DFT results

With r²SCAN, we obtain for Mn22RuB6 (Cm) a net magnetic moment of 0.28 μB per atom.

With r²SCAN, we obtain for Ba$_5$Zr$_2$P$_3$ (I4/mmm, tetragonal) a density of 4.11 g/cm³, an energy above competing phases of 120 meV/atom, a cohesive energy of 4.04 eV/atom and a states at Fermi level of 0.43 per eV per atom.

With r²SCAN, we obtain for Ti$_2$TcO$_6$ (P2/m, monoclinic) an energy above competing phases of 15 meV/atom.

Calculations on La$_4$BiSbO$_{10}$ (P2$_1$, monoclinic) (treated as non-magnetic) with r2SCAN+rVV10 yield a formation energy of -2.99 eV per atom.

Calculations on Co$_2$Ga$_3$ (P4/mmm, tetragonal) with r²SCAN yield a largest atomic moment of 1.63 μB, a magnetisation of 0.00 T, a size of the spin polarisation at Fermi level of 0.00 % and a lead of parallel spins over the best other order of -9 meV per magnetic atom.

With r2SCAN+U, we obtain for CrTiO4 (Pna21) a density of 4.60 g/cm³ and an energy above competing phases of 58 meV/atom.

With r2SCAN+rVV10, we obtain for WOSe (P312) a formation energy of -1.34 eV per atom.

With r2SCAN+rVV10, we obtain for Y$_4$TiSb$_5$ (P$\bar{3}$m1, trigonal) a formation energy of -1.22 eV per atom.

Calculations on a (114)-oriented BaFe$_2$Ge$_2$ surface (I4/mmm, tetragonal) with r²SCAN yield a work function of 2.98 eV.

Calculations on zirconium titanate (C2/m, monoclinic) with r²SCAN yield a shear modulus of 50 GPa and a Young's modulus of 136 GPa. In the lab, ZrTiO4 (alloy, Pbcn) shows a Young's modulus of 161 GPa (impulse excitation on ceramics of several porosities).

Calculations on Co2VO5 (C2/m) with r2SCAN+U yield a shear modulus of 38 GPa and a Young's modulus of 99 GPa.

With r²SCAN, we obtain for Ag2ScRuO5 (Cm) a net magnetic moment of 0.00 μB per atom.

Calculations on Mn$_2$AsTe (I4/mmm, tetragonal) with r²SCAN yield a density of 4.80 g/cm³ and a cohesive energy of 3.34 eV/atom.

Calculations on LaMg$_3$AlN$_4$ (P4$_2$/m, tetragonal) (treated as non-magnetic) with r²SCAN yield a formation energy of -1.20 eV per atom.

With r²SCAN, we obtain for Cs$_4$SiTe$_4$ (P$\bar{4}$3m, cubic) a net magnetic moment of 0.00 μB per atom.

Calculations on GaSn$_3$As$_5$ (P2$_1$, monoclinic) with r2SCAN+rVV10 yield a density of 6.17 g/cm³, an energy above competing phases of 36 meV/atom, a cohesive energy of 3.32 eV/atom and a states at Fermi level of 0.26 per eV per atom.